| Compound | Space group | System | Method | Remark | Result | observed |
|---|---|---|---|---|---|---|
| MnCoPt3Ni3 | Pmmm | 2 + 2 superlattice | PBEsol | - | average distance between Co and its 12 nearest neighbours 2.596 Å | - |
| NiClBr | - | 2D sheet, two monolayers stacked with a 180° twist, chlorine above bromine | LDA | doubtful | conduction band minimum below the vacuum level 5.26 eV | - |
| SbTe4 | P4/mcc | - | PET-OMat-S (machine-learned potential) | - | average volume per atom 34.1 Å3/atom | - |
| MoSSe | - | 2D sheet, bilayer, 0° twist, S at the hollow site | vdW-DF-C09 | doubtful | VBM depth below vacuum 4.62 eV | - |
| GeBi2SeTe3 | - | 2D sheet, parallel bilayer, Se-on-Te stacking | HSE03 | doubtful: the step to a band edge, which was taken from another method's bands, may not hold here | E_vac − EF 4.07 eV | - |
| CuLiSb | P63mc | - | PW91 | - | density of states within about 0.4 eV of the Fermi energy 0.378 states/eV per atom | - |
| NbTaLi2O6 | R3 | - | HSE06 | - | computed band gap 4.97 eV | - |
| ordered In0.5Ga0.5Te | - | 2D sheet, 2L, parallel orientation, Te eclipsing Te | r²SCAN+D4 | - | binding energy per unit area between the two layers 0.116 J/m2 | - |
| Ag2K4AsP | Amm2 | superlattice with 1/1 periodicity | r2SCAN | - | average distance between P and its 2 nearest neighbours 2.441 Å | - |
| SnHfGeSiO8 | I-4 | superlattice with 1/1 periodicity | AM05 | - | conduction-band effective mass 0.35 mₑ | - |
| ZrSSe | P3m1 | - | HSE06@PBE | - | computed band gap 1.29 eV | ZrSSe (alloy, P-3m1): band gap = 1.32 eV (optical absorption) |
| InAgAuCu | P4/mmm | superlattice with 2/2 periodicity | WC | - | enthalpy of formation -0.04 eV atom⁻¹ | - |
| tin diselenide (SnSe2) | - | 2D sheet, bilayer, parallel stacking, Se above subsurface Se | LDA | - | binding energy per unit area between the two layers 0.230 J/m2 | - |
| CrPCl | - | 2D sheet | rev-vdW-DF2 | - | enthalpy of formation -0.31 eV atom⁻¹ | - |
| AuCu3-type ThSn3 | Pm-3m | - | PBEsol | - | computed band gap 0.00 eV | band gap = 0 eV (L1_2, a metal, no gap) |
| Ca2TeSe | P4/nmm | 4 + 4 superlattice | PBE | - | harmonic average of the effective mass of holes over crystal directions 0.367 mₑ | - |
| 2H-tungsten diselenide | - | - | GFN1-xTB (tight binding) | - | c44 17.50 GPa; Voigt-Reuss-Hill Poisson ratio ν_VRH 0.207 | WSe2 (2H, P63/mmc): C44 = 18.6 GPa (few layers, 300 K, Raman spectroscopy with linear chain analysis) |
| Bi2Te2Se | - | 2D sheet | HSE06 | - | computed band gap 1.39 eV | - |
| AlInGa2Sb4 | P3m1 | 1 + 1 superlattice | MACE-MPA-0 (machine-learned potential) | - | bulk modulus B 47 GPa | - |
| NiCoTe4 | P-3m1 | superlattice with 1/1 periodicity | MACE-MPA-0 (machine-learned potential) | - | modulus of rigidity (Hill average) 19.76 GPa; E_VRH 52.12 GPa; c11 112.8 GPa; c12 48.27 GPa; c13 28.01 GPa; c33 47.79 GPa | - |
| C15 Zn2Hf | Fd-3m | - | vdW-DF2 | doubtful: it includes the strain energy of another functional's geometry | enthalpy of formation -0.20 eV atom⁻¹ | - |
| wurtzite ZnSe | P63mc | - | PET-OMat-S (machine-learned potential) | - | average volume per atom 23.6 Å3/atom | volume = 22.39 Å³/atom (diffraction) |
| zirconium disulfide (ZrS2) | - | 2D sheet, 2L, parallel orientation, S eclipsing S | PBE+D3(BJ) | - | binding energy per unit area between the two layers 0.268 J/m2 | - |
| WSeTe | - | 2D sheet, two monolayers stacked with a 180° twist, selenium over hollow sites | LDA | - | binding energy per unit area between the two layers 0.156 J/m2 | - |